Computed values

Q: What does DFT (PBE) give for CsFeO(SeO3) [P2_1]?
A: The ΔHf is -1.26 eV per atom.

Task: estimate the r2SCAN meta-GGA result for CsAgF5 [P4/nmm].
Answer: ΔHf -1.67 eV per atom

Task: estimate the r2SCAN meta-GGA result for LiCuAl2 [Cmcm] (no spin).
Answer: elastic shear modulus 41 GPa and Young modulus 103 GPa

Q: What does r2SCAN meta-GGA give for LaAuZn4Si2 [P4/mmm]?
A: The elastic shear modulus is 44 GPa and the Young modulus is 114 GPa.

Q: What does r²SCAN+rVV10 give for TlAuSe [Pmma]?
A: The density is 9.77 g/cm^3, the energy above the convex hull of competing phases is 14 meV per atom and the cohesive energy is 3.23 eV per atom.

Task: estimate the r2SCAN meta-GGA result for LaRhSn2 [Cmcm].
Answer: atomic volume 23.8 Å³ per atom

Q: What does r2SCAN meta-GGA give for Lu3O4Cl [R-3m]?
A: The total magnetic moment per atom is 0.00 Bohr magnetons per atom.

Task: estimate the r2SCAN meta-GGA result for CrFeNi2 [P4_2/mmc].
Answer: density 8.20 g/cm^3, cohesive energy 4.36 eV per atom and D(EF) 0.805 per eV per atom

Task: estimate the r2SCAN meta-GGA result for AgCl [P3m1].
Answer: atomic volume 23.8 Å³ per atom
In experiments on AgCl (Fm-3m), the volume is 21.33 Å³/atom (diffraction).

Q: What does r2SCAN meta-GGA give for WFe3Co2Al4 [R-3m]?
A: The density is 8.18 g/cm^3 and the cohesive energy is 4.84 eV per atom.

Q: What does r2SCAN meta-GGA give for BaCoN [P4_2/mmc]?
A: The total magnetic moment per atom is 0.00 Bohr magnetons per atom.

Q: What does r²SCAN+U give for Mn2O(AsO4) [C2/c]?
A: The density is 4.44 g/cm^3 and the energy above the convex hull of competing phases is 26 meV per atom.

Task: estimate the r²SCAN+rVV10 result for Cs2PbHgCl6 [C2/m].
Answer: bulk modulus B 25 GPa

Q: What does r2SCAN meta-GGA give for Fe2HfO4 [I4_1/a]?
A: The calculated electronic band gap is 0.00 eV.

Q: What does HSEsol give for Rb2TaO2N [Cmcm]?
A: The atomic volume is 18.6 Å³ per atom.

Q: What does r²SCAN+rVV10 give for Cu3NbS4 [I-42m]?
A: The calculated difference between the minimum direct gap and the fundamental band gap of the freestanding monolayer is 0.65 eV, the isolated-layer ionization energy IE (work function if metallic) is 5.71 eV, the vacuum potential step across an isolated monolayer is 0.00 eV, the calculated bandgap difference ΔEg (isolated layer minus bulk crystal) is 0.14 eV and the areal magnetization of an isolated monolayer is 0 μB per nm².

Q: What does HSE06 hybrid DFT give for Pb(SeO3)2 [P2_1/c]?
A: The calculated minimum direct energy gap is 3.01 eV.

Q: What does r²SCAN+U+rVV10 give for VOCl2 [C2/c]?
A: The site magnetic moment (max.) is 0.73 μ_B, the net magnetization is 0.00 T and the energy of the lowest non-ferromagnetic order relative to the ferromagnetic state is -2 meV per magnetic atom.

Task: estimate the r2SCAN meta-GGA result for Th6ScHg3 [P6_3mc].
Answer: total magnetic moment per atom 0.00 Bohr magnetons per atom

Task: estimate the HSE06 hybrid DFT result for Lu2GeO5 [C2/c].
Answer: calculated minimum direct energy gap 5.49 eV, density 7.53 g/cm^3 and energy above the convex hull of competing phases 7 meV per atom

Q: What does r2SCAN meta-GGA give for LiMnNbTe4 [I-4]?
A: The calculated electronic band gap is 0.94 eV.

Task: estimate the r²SCAN+rVV10 result for K2CaSe2 [P-3m1].
Answer: atomic volume 30.8 Å³ per atom

Q: What does r2SCAN meta-GGA give for LuCoNi2B2 [Cmmm]?
A: The ΔHf is -0.50 eV per atom.

Task: estimate the DFT (PBE) result for tetragonal beta-Bi2O3.
Answer: calculated electronic band gap 1.81 eV
In experiments on it, the band gap is 2.58 eV (β, indirect).